Calculated properties

TiPS₃ (space group R3̄), -2% biaxial strain in the (0001) plane | LDA | net spin moment 0.00 μB per atom
HfZrP₂Cl₂, free-standing 2D crystal | PBEsol (remark: doubtful) | EA 4.62 eV
CsBr (space group Fm3̄m), on the lattice of CsCl | LAK (remark: doubtful) | m_e* 0.54 m0
ordered SnSe₀.₅Te₀.₅, free-standing 2D crystal | PBEsol | m_h* (harmonic average over directions) 0.054 m0
Sb (space group Pm-3m) | RPBE | V/N 30.8 Å3/atom; vs measured: volume = 31.55 Å³/atom (diffraction)
B2 TaRu | PBEsol (remark: doubtful: the cell is unstable against strain in DFT) | elastic stiffness c11 139.9 GPa | elastic stiffness c12 338.4 GPa | elastic stiffness c44 90.98 GPa
ReW₂O₉ (space group P3̄m1), -3% uniaxial strain along [11-20], other dimensions held | LDA | mean distance to the closest neighbouring atom 1.857 Å | minimum distance from Re to its nearest neighbors 1.845 Å | maximum distance from Re to its first-shell neighbors 1.870 Å
ordered Mg₀.₅Zn₀.₅O (space group Pmn2₁) | PBEsol (remark: without LO-TO splitting) | highest Γ-point phonon frequency 548 1/cm
YSi₂TaO₈ (space group I4̄m2) | PBE | static dielectric constant ε_0 13.5
Nb2Cr2CN (space group P4mm), -1.5% biaxial strain in the (001) plane | SCAN | density of electronic states g(E) within roughly 0.2 eV on either side of the Fermi level 0.354 states/eV per atom
CaPbSe₂ (space group R3̄m) | PBEsol | wavenumber of the lowest-lying optical phonon at the Brillouin zone centre (negative if imaginary) 65.42 1/cm
KSrN (space group P4₂/mmc) | PBE | ρ_calc 2.845 g/cc | mean distance to the closest neighbouring atom 2.632 Å | lattice parameter along the a axis 4.907 Å | lattice parameter c 6.824 Å | avg. NN distance at the K site (2 neighbors) 2.453 Å
Zr2Co2In (space group P4/mbm) | PBE | lattice parameter along the a axis 7.205 Å | lattice parameter c 3.294 Å; vs measured: a = 7.205, c = 3.316 Å (powder, X-ray diffraction)
ordered Sn₀.₃₇₅Ge₀.₆₂₅ (space group Cm) | LAK | V/N 29.2 Å3/atom
W₂Mo₂Se₇Te (space group Pm), -0.75% biaxial strain in the (100) plane | HSE06@PBE | calculated direct gap E_g,dir 1.613 eV
ordered CdSe₀.₃₇₅Te₀.₆₂₅ (space group Pm), -3.6% uniaxial strain along [010], other dimensions held | LDA | strain energy 10.34 meV/atom | tension-positive uniaxial stress -2.842 GPa
TaNi₉Al₂ (space group P4/mmm) | PBE | enthalpy of formation -0.44 eV/atom
KLiTaNbO₆ (space group R3) | PBEsol | m_h* (harmonic average over directions) 1.551 m0
CoNiGeSi (space group P2₁), +1% biaxial strain in the (001) plane | rev-vdW-DF2 | calculated bandgap energy 0.00 eV
TaWN₂ (space group Pmm2), Pmm2 order with 50% unlike pairs | r2SCAN | density of electronic states g(E) within roughly 0.4 eV on either side of the Fermi level 0.372 states/eV per atom
In4Te2SeS (space group P3m1), +1.5% biaxial strain in the (0001) plane | PET-MAD-S 1.6+D3(BJ) (machine-learned potential) | V/N 32.2 Å3/atom
Fe₃NiP₄O₁₆ (space group Pm) | PBE+U | largest single-site spin moment (m_max) 4.340 μB
TaGe (space group Fm-3m) | PBEsol | V/N 17.6 Å3/atom
Y₂MoN₂O₂ (space group P6̄m2), at 2.5 GPa | PW91 | density of electronic states g(E) within roughly 0.2 eV on either side of the Fermi level 0.272 states/eV per atom | near-E_F spin polarization -33.94 % | largest single-site spin moment (m_max) 0.878 μB
AgAuSn (space group I4/mmm), -1.5% uniaxial strain along [110] | RPBE | density of electronic states g(E) within roughly 0.2 eV on either side of the Fermi level 0.342 states/eV per atom
SrAl₂ZrO₆ (space group Imm2) | SevenNet-0 (machine-learned potential) | V/N 10.6 Å3/atom
BaPbHf₂O₆ (space group P4/mmm), -2.4% biaxial strain in the (001) plane | vdW-DF (remark: doubtful) | m_h* (harmonic average over directions) 0.532 m0
LiCrAsCl (space group P3m1) | PBEsol+U | largest single-site spin moment (m_max) 3.717 μB
ordered In₀.₄Ga₀.₆N (space group R3m) | PET-OMat-S+D3(BJ) (machine-learned potential) | bulk modulus B 148 GPa
Fe₂PtPd₃Ni₂ (space group Pmm2), +1.6% biaxial strain in the (001) plane, other dimensions held | PBEsol | mean distance to the closest neighbouring atom 2.605 Å | minimum distance from Pd to its nearest neighbors 2.557 Å | maximum distance from Pd to its first-shell neighbors 2.763 Å
ZrO₂ (space group P4₂/nmc), -2.4% biaxial strain in the (110) plane | BLYP | m_e* 0.79 m0
Fe₇Co (space group Im3̄m) | EAM (force field) | V/N 11.6 Å3/atom